DFT results

Compound; Space group; Case; experimental value; Method; Remark; Result
Ga1 O32 Ti15; P-4m2; -; -; DFT-PBEsol; -; energy of formation -3.00 eV/atom
Ca3MgTi8F40; Cm; (111) surface; -; DFT-r2SCAN; -; surface energy 0.20 J/m2
L12 FePd3 (221) surface; -; -; -; DFT-r2SCAN; -; work function 4.65 eV
Cu4 S4 Zr1 (114) surface; I-42m; -; -; DFT-r2SCAN; -; surface energy 0.08 J/m2
Cr7 Ho8 Mo1 O32; I222; -; -; DFT-r2SCAN; -; "shear modulus 52 GPa; Young's modulus 139 GPa"
Ga29 Mn6 (01-1) surface; P-1; -; -; DFT-r2SCAN; on the first side of (01−1), O next to Ga and Mn, H to Mn; energy of H2O's fragments side by side in r2SCAN -1.04 eV
Al1 Cu1 Hg2 Te4; I-42m; -; -; DFT-r2SCAN; -; "shear modulus 19 GPa; Young's modulus 50 GPa"
catangasite (Ca3Ga3TaSi2O14); -; -; -; DFT-r2SCAN; -; bulk modulus 113 GPa
B8 Co1 Rh18 Zn10; P4/mbm; -; -; DFT-r2SCAN; -; "largest atomic moment 2.26 μB; magnetisation 0.00 T; size of the spin polarisation at Fermi level 0.00 %; lead of parallel spins over the best other order -55 meV per magnetic atom"
Ag1 In1 Se1 Te1; I212121; neutral silver vacancy defect, Ag-rich; -; r2SCAN+rVV10; -; defect formation energy 0.52 eV
As1 In4 Te3; I4/mmm; face: (0 0 1); -; r2SCAN+rVV10, with faces that a learned potential relaxed and DFT didn't; -; formation energy of a 5 nm particle, from slabs that a learned potential relaxed and DFT didn't -0.236 eV per atom
Co4 Ga1 Nd1; P6/mmm; -; Co4 Ga1 Nd1 (alloy, P6/mmm): saturation moment per atom 1.117 μB (4 K, magnetisation to 9 T); DFT-r2SCAN; 4f moments left out; net moment 0.00 μB/atom